First-principles data

Within PBE, MgRh (Pm-3m) (on the lattice of MgAg) is found to have a mean carrier speed at the Fermi energy of 4.735 10⁵ m/s.

SbZn3 (Pm-3m) (on the lattice of TiZn3) was studied in WC (remark: doubtful), where its mean carrier speed at the Fermi energy equals 12.60 10⁵ m/s.

Within r2SCAN, AuTlAsCl (No. 156) (P = 4 GPa) (remark: doubtful) is found to have a mean carrier speed at the Fermi energy of 2.935 10⁵ m/s.

hcp Co (P63/mmc) (+2% biaxial strain in the (0001) plane, other dimensions held) was studied in PBEsol (remark: doubtful), where its mean carrier speed at the Fermi energy equals 3.376 10⁵ m/s and its strain energy Es equals 13.78 meV per atom.

Within PBEsol, Mg (No. 139) (remark: doubtful) is found to have a mean carrier speed at the Fermi energy of 10.42 10⁵ m/s.

Cd (Fm-3m) was studied in LDA (remark: doubtful), where its mean carrier speed at the Fermi energy equals 15.34 10⁵ m/s.

Within r2SCAN, PdAu (No. 166) (uniaxial [11̄00] strain of -1.2%) is found to have a mean carrier speed at the Fermi energy of 5.334 10⁵ m/s.

Within PBE, MoW (P4/mmm) is found to have a mean carrier speed at the Fermi energy of 5.926 10⁵ m/s, an orientationally averaged unscreened plasma frequency of 8.357 eV, a free-carrier plasma energy in the ab plane of 8.290 eV, an unscreened plasma frequency along c of 8.489 eV, a directionally averaged resistivity–mean free path product of 5.462 10⁻¹⁶ Ω m² and a basal-plane resistivity scaling figure of merit (ρ0λ) of 5.384 10⁻¹⁶ Ω m².

ZnSnS₂ (No. 99) was studied in PBEsol, where its mean carrier speed at the Fermi energy equals 4.383 10⁵ m/s.

PtCu3 (Pm-3m) was studied in MS2 (remark: doubtful), where its mean carrier speed at the Fermi energy equals 4.777 10⁵ m/s.

Within PBE, L12 Ni₃Pd (remark: doubtful) is found to have a mean carrier speed at the Fermi energy of 2.340 10⁵ m/s.

SnSe (No. 131) (fixed PtSe cell) was studied in r2SCAN+rVV10, where its mean carrier speed at the Fermi energy equals 6.611 10⁵ m/s.

Within revPBE, Sn2CGe (R3m) (+1.5% biaxial strain in the (0001) plane) (remark: doubtful) is found to have a mean carrier speed at the Fermi energy of 4.211 10⁵ m/s.

SnCuO₂ (No. 99) was studied in rVV10, where its mean carrier speed at the Fermi energy equals 3.737 10⁵ m/s.

AlNbO₂ (No. 166) was studied in PBEsol, where its mean carrier speed at the Fermi energy equals 2.998 10⁵ m/s.

AuCu3-type LaSn₃ was studied in r2SCAN, where its mean carrier speed at the Fermi energy equals 6.625 10⁵ m/s, its GH equals 29.77 GPa, its aggregate Young's modulus Y (VRH) equals 76.67 GPa, its elastic tensor component C11 equals 88.57 GPa, its elastic tensor component C12 equals 45.90 GPa and its elastic tensor component C44 equals 37.22 GPa. Experimentally, it has a Young's modulus of 64 GPa (nanoindentation), a C11 of 70.5 GPa (295 K, inelastic neutron scattering), a C12 of 42 GPa (295 K, inelastic neutron scattering) and a C44 of 33.5 GPa (295 K, inelastic neutron scattering).

ordered Ga₀.₅Al₀.₅ (No. 12) (+3% biaxial (001) strain at constant perpendicular cell length) was studied in r2SCAN, where its mean carrier speed at the Fermi energy equals 13.46 10⁵ m/s, its strain energy Es equals 14.81 meV per atom and its average of the two in-plane principal stresses (tension taken as positive) equals 4.415 GPa.

Within r2SCAN+rVV10, CsCl-type LiAg (No. 221) (remark: doubtful) is found to have a mean carrier speed at the Fermi energy of 10.55 10⁵ m/s.

Within PBE, HfN (P63/mmc) (remark: doubtful) is found to have a mean carrier speed at the Fermi energy of 5.039 10⁵ m/s.

CdHgTe2 (P-6m2) (at 0.5 GPa) was studied in PBE, where its mean carrier speed at the Fermi energy equals 2.816 10⁵ m/s.

Fe₂PdNi (No. 123) was studied in revTPSS (remark: doubtful), where its mean carrier speed at the Fermi energy equals 4.998 10⁵ m/s.

Mo2CoNi (Pmmm) (on the lattice of Fe2CoNi) was studied in PW91 (remark: doubtful), where its mean carrier speed at the Fermi energy equals 3.855 10⁵ m/s.

ZrN (No. 194) was studied in PBE (remark: doubtful), where its mean carrier speed at the Fermi energy equals 4.663 10⁵ m/s.

HfVCSi (No. 160) (P = 20 GPa) was studied in PBEsol, where its mean carrier speed at the Fermi energy equals 2.931 10⁵ m/s, its electron spin polarization in an energy window around EF equals 1.37 % and its maximum site-projected spin moment equals 0.239 μ_B.

Within PBE, ordered Hf₀.₅Zr₀.₅N (No. 187) (biaxial ε∥ = -3%, (0001) plane) (remark: doubtful) is found to have a mean carrier speed at the Fermi energy of 4.986 10⁵ m/s.

Within PBEsol, SrCd₂Ag (No. 123) (fixed SrIn₂Ag cell) is found to have a mean carrier speed at the Fermi energy of 5.669 10⁵ m/s.

Within optB88-vdW, In₂NP (No. 187) is found to have a mean carrier speed at the Fermi energy of 2.180 10⁵ m/s.

Within r2SCAN, EuGeN₂ (No. 156) is found to have a mean carrier speed at the Fermi energy of 1.344 10⁵ m/s and a maximum site-projected spin moment of 6.328 μ_B.

SnHfGe₂ (No. 115) was studied in LDA, where its mean carrier speed at the Fermi energy equals 3.416 10⁵ m/s.

Within LAK, PtCu₂ (No. 164) (remark: doubtful) is found to have a mean carrier speed at the Fermi energy of 8.986 10⁵ m/s.

L12 Fe₃Pt (No. 221) was studied in PBE (remark: doubtful), where its mean carrier speed at the Fermi energy equals 3.010 10⁵ m/s.

AuAlOSe (No. 25) was studied in PBE+D3(BJ), where its mean carrier speed at the Fermi energy equals 5.586 10⁵ m/s.